First-principles data

Mg5Ni3O8 (R-3m) | r2SCAN meta-GGA | length of lattice vector a: 5.929 Å | lattice constant c: 14.43 Å
Ta₂Se (P4/nmm) | r2SCAN+D3(BJ) | length of lattice vector a: 3.366 Å | lattice constant c: 9.913 Å | theoretical density: 13.03 g/cm3 | mean distance to the closest neighbouring atom: 2.720 Å | average nearest-neighbor distance around Se (CN = 5): 2.701 Å; vs experimental value: a = 3.375, c = 9.832 Å (diffraction)
NbVFe₂ (P4/mmm), Ta substitutional on vanadium, 1 of 8 replaced | r2SCAN meta-GGA (remark: doubtful) | length of lattice vector a: 2.982 Å | lattice constant c: 6.209 Å | average nearest-neighbor distance at the 8-coordinate dopant site: 2.588 Å | relative change in volume per atom: 0.972 %
Ba₄SrAu (P2₁/m) | r2SCAN meta-GGA | length of lattice vector a: 7.111 Å | lattice constant b: 8.751 Å | lattice constant c: 10.66 Å | theoretical density: 4.255 g/cm3 | mean distance to the closest neighbouring atom: 3.446 Å | β (conventional cell): 101.1 degrees
Ag₃Cu₂ (R3̄m) | r2SCAN meta-GGA | length of lattice vector a: 2.810 Å | lattice constant c: 33.15 Å
palmierite-type Sr₃V₂O₈, Rh substitutional on Sr (10-fold site), 1 of 6 replaced | HSE06 hybrid DFT | length of lattice vector a: 5.646 Å | lattice constant c: 19.45 Å | average nearest-neighbor distance at the 10-coordinate dopant site: 2.678 Å | relative change in volume per atom: -2.466 %
KNa₂ScBr₆ (R3), Zr substitutional on Sc, 1 of 4 replaced | HSE06 hybrid DFT | length of lattice vector a: 7.462 Å | lattice constant c: 20.28 Å | average nearest-neighbor distance at the 6-coordinate dopant site: 2.721 Å | relative change in volume per atom: 0.448 %
Ba3Al2Sn2, (100) film, about 11 Å thick | DFT (PBEsol) | length of lattice vector a: 5.144 Å | lattice constant b: 20.54 Å | mean distance to the closest neighbouring atom: 3.048 Å | vertical height h between the lowest and highest atoms: 9.507 Å
Sn5Se5S (C2/m) | r2SCAN meta-GGA | length of lattice vector a: 13.04 Å | lattice constant b: 5.814 Å | lattice constant c: 8.259 Å | theoretical density: 5.710 g/cm3 | mean distance to the closest neighbouring atom: 2.845 Å | β (conventional cell): 108.6 degrees
In₄Al₃P₂As₅ (Cm) | r2SCAN meta-GGA | length of lattice vector a: 7.176 Å | lattice constant b: 4.143 Å | lattice constant c: 23.89 Å
YTlP2Se6 (P21), Cl substituting for Se (site 6 of 6), 8.33% Cl | r2SCAN meta-GGA | length of lattice vector a: 6.743 Å | lattice constant b: 7.503 Å | lattice constant c: 10.63 Å | avg. dopant–NN distance: 2.737 Å | relative change in volume per atom: -0.538 %
Cu₃AsSe₄ (I4̄2m), Ru substitutional on Cu (site 2 of 2), 1 of 12 replaced | r2SCAN meta-GGA | length of lattice vector a: 5.566 Å | lattice constant c: 11.21 Å | average nearest-neighbor distance at the 4-coordinate dopant site: 2.335 Å | relative change in volume per atom: 1.431 %